At the DFT-r2SCAN level, Ru2WVO8 in Cmmm (in the unit cell of Hf2WVO8) shows a net magnetization of 0.42 μB/atom.

At the PBE+U level, V2CrO3F6 in Cc shows a net magnetization of 0.33 μB/atom.

According to DFT-r2SCAN, CaCrTaO5 in C2/c has a net magnetization of 0.00 μB/atom.

At the PBE+U level, KCrSn3O8 in Cm shows a net magnetization of 0.23 μB/atom.

According to DFT-PBE, V4MnGeSi2 in I4/mcm has a net magnetization of 0.17 μB/atom.

At the PBE+U level, Hf2ZrVO8 in Pmm2 (in the unit cell of Hf2ZrNbO8) shows a net magnetization of 0.08 μB/atom.

According to DFT-r2SCAN, CoFe2 in Fmmm (-3% biaxial strain parallel to (001)) has a net magnetization of 2.38 μB/atom.

According to DFT-PBEsol, NaVOSe in Pmm2 has a net magnetization of 0.50 μB/atom.

At the DFT-HSE06 level, Sr2TiMnO6 in P4/mmm (remark: not the ground state) shows a net magnetization of 0.30 μB/atom.

At the vdW-DF2 level, an isolated sheet of MnLa2Se2Te2 shows a net magnetization of 0.71 μB/atom.

At the DFT-PBE level, cubic CsMnF3 shows a net magnetization of 0.00 μB/atom.

At the DFT (LDA) level, Sn2HfRuO6 in I4/m shows a net magnetization of 0.17 μB/atom.

According to DFT-r2SCAN, K3Ca2VO6 in Fddd has a net magnetization of 0.00 μB/atom.

According to DFT-r2SCAN, SrNiSi2O6 in C2/c has a net magnetization of 0.20 μB/atom.

According to WC, MgFe2O4 in I41/amd (uniaxially strained by -1.6% along [100]) has a net magnetization of 0.00 μB/atom. In the lab, unstrained MgFe2O4 (spinel, Fd-3m) shows a saturation moment per atom of 0.157 μB.

At the DFT-PBE level, Mn2GaAlGe2 in P4mm shows a net magnetization of 0.59 μB/atom.

At the LAK level, MnSe2O6 in P21/c (+3% uniaxial strain along [001], other dimensions held) shows a net magnetization of 0.33 μB/atom.

According to DFT-PBEsol, Mn2Fe3Ni3 in Pmm2 (remark: doubtful) has a net magnetization of 0.67 μB/atom.

According to DFT-PBE, Li2MnTa3O8 in R3m (uniaxially strained by +2% along [0001]) has a net magnetization of 0.34 μB/atom.

At the DFT (LDA) level, an isolated sheet of V2S3Se (+4% equibiaxial in-plane strain) shows a net magnetization of 0.22 μB/atom.

According to DFT-PBEsol, NiFe in I41/amd has a net magnetization of 1.62 μB/atom. In the lab, NiFe (alloy, Fm-3m) shows a saturation moment per atom of 1.64 μB (magnetic induction).

According to PBE+U, K2VW5O18 in Cmmm has a net magnetization of 0.04 μB/atom.

According to PBE+U, GdNi4Pb2 in I4/mcm has a net magnetization of 1.03 μB/atom.

At the DFT-PBE level, Sc4CoP in P4/mcc shows a net magnetization of 0.00 μB/atom.